Calculated properties

With SevenNet-l3i5 (machine-learned potential), we obtain for Co4Ir2MoTi (Cmmm) a volume of 12.7 Å³ per atom. Calculations on Ag3AlGa2S6 (P31c) (+2.4% uniaxial strain along [11-20]) with r2SCAN yield a hole mass (harmonic mean over directions) of 0.734 m_e, an energy relative to the unstrained cell of 1.684 meV/atom and a uniaxial stress, positive in tension of 0.982 GPa. With r2SCAN, we obtain for AgCu2O10S2 (C2/m) a shortest distance from S to its first shell of neighbours of 1.455 Å and a longest distance from S to its first shell of neighbours of 1.496 Å. With PBEsol, we obtain for Fe2MnZn3 (Cmmm) a computed band gap of 0.00 eV. With HSE06, we obtain for wurtzite-derived Mg2N3Sb (Cmc21) a computed band gap of 2.75 eV. With PBEsol, we obtain for AuO2Rh (R-3m) (remark: doubtful: two programs disagree under PBEsol) a refractive index at 193 nm of 1.867. Calculations on Co2Ge3W (P-4m2) with PBEsol yield a bulk modulus of 179 GPa. With HSE06, we obtain for Au2SbSn (P4/mmm) (+0.8% uniaxial strain along [110]) a computed band gap of 0.00 eV. Calculations on titanium disulfide (R-3m) (at 2 GPa) with r²SCAN+D3(BJ) (remark: doubtful: the gap is so narrow that the bands may be crossed or inverted) yield a computed smallest direct gap of 0.592 eV. Calculations on TiCo7 (Fm-3m) with PBEsol yield a net moment of 1.06 μB per atom. With PBEsol, we obtain for ordered MgS0.25Se0.75 (Amm2) (+2.4% biaxial strain in the (001) plane) a volume of 25.4 Å³ per atom. Calculations on Cd2SbZr (I-4m2) with PET-OMAD-S (machine-learned potential) yield an elastic constant C44 of 41.74 GPa, a Poisson's ratio (Hill average) of 0.301, a longitudinal speed of sound in a polycrystal of 4.036 km/s, a transverse speed of sound in a polycrystal of 2.153 km/s and an elastic Debye temperature of 258.4 K. With HSE06, we obtain for GaGd2GeNi8 (Immm) (remark: doubtful: it includes the strain energy of another functional's geometry) an energy of formation of -0.44 eV per atom. With PBEsol, we obtain for Hg2Pb3S2Te3 (Cm) (+1.6% uniaxial strain along [010], other dimensions held) an energy relative to the unstrained cell of 0.921 meV/atom and a uniaxial stress, positive in tension of 0.699 GPa. Calculations on C8O4S2 (Pnnm) (on the lattice of C8O4Se2) with r²SCAN+D4 (remark: doubtful) yield a mean electron mass of 2.98 electron masses. With LDA, we obtain for In4NPSb2 (R3m) a computed band gap of 0.00 eV. Calculations on Cu2Sb2Th (P-3m1) with HSE06 yield a density of states within about 0.2 eV of the Fermi level of 0.081 states/eV per atom. Calculations on hexagonal WC (P-6m2) (+0.75% biaxial strain in the (11-20) plane) with HSEsol yield a volume of 10.3 Å³ per atom. In the lab, unstrained WC (P-6m2) shows a volume of 10.38 Å³/atom (300 K, diffraction). With r2SCAN, we obtain for CoSSe (Pmn21) (spins alternating (110) planes) (remark: doubtful: it includes the strain energy of another functional's geometry) an energy relative to the ferromagnetic start of 75.08 meV per Co atom. With LDA, we obtain for Ti4TaC5 (I4/m) (at 5 GPa) a density of states within about 0.2 eV of the Fermi level of 0.222 states/eV per atom. Calculations on HgPb3S3Se (Pmmm) with PET-MAD-S 1.6 (machine-learned potential) (remark: without LO-TO splitting) yield a top optical phonon of 210 cm⁻¹. Calculations on AlGa2LaNi4 (R-3m) with SevenNet-0 (machine-learned potential) yield an energy of formation of -0.50 eV per atom. Calculations on CdGeRb2Se4 (I-4) (+3% shear strain between [100] and [001]) with HSE06 yield a computed band gap of 2.50 eV. With HSE06, we obtain for B2CaF8 (P-3m1) a computed smallest direct gap of 10.32 eV. Calculations on Au3SSe3V (R3m) with HSE06 yield a computed smallest direct gap of 1.580 eV, a shear modulus (Hill average) of 15.92 GPa, a Young's modulus (Hill average) of 41.25 GPa, an elastic constant C11 of 52.70 GPa, an elastic constant C12 of 21.57 GPa and an elastic constant C13 of 24.92 GPa. Calculations on CuFe4Ge2Ir (P-4m2) with OFR2 yield a net moment of 1.12 μB per atom. With r²SCAN+D3(BJ), we obtain for Bi4Sb2Se3 (P-3m1) a mean electron mass of 0.09 electron masses. With N12-SX, we obtain for Cu2HgS4Sn (I-42m) (-2% biaxial strain in the (001) plane) a computed smallest direct gap of 0.849 eV. When unstrained Cu2HgS4Sn (I-42m) is measured, the band gap is 0.9 eV (powder, diffuse reflectance). Calculations on GaInMgS4 (R3m) with HSE06 yield a computed smallest direct gap of 1.838 eV and a hole mass (harmonic mean over directions) of 1.151 m_e. With WC, we obtain for Hf3PdSb2Zr3 (P-62m) (+1.5% biaxial strain in the (0001) plane) a density of states within about 0.2 eV of the Fermi level of 0.603 states/eV per atom. With LDA, we obtain for Ca2FeO6Ta (P4/mmm) a density of states within about 0.2 eV of the Fermi level of 0.279 states/eV per atom, a spin polarisation near the Fermi level of -49.33 % and a largest spin moment on one atom of 2.927 μB. Calculations on BaCuF6Sn (C2) with PBEsol+DMFT yield a largest lasting moment of a d shell in the paramagnet of 0.977 μB and a largest instantaneous moment of a d shell of 0.990 μB.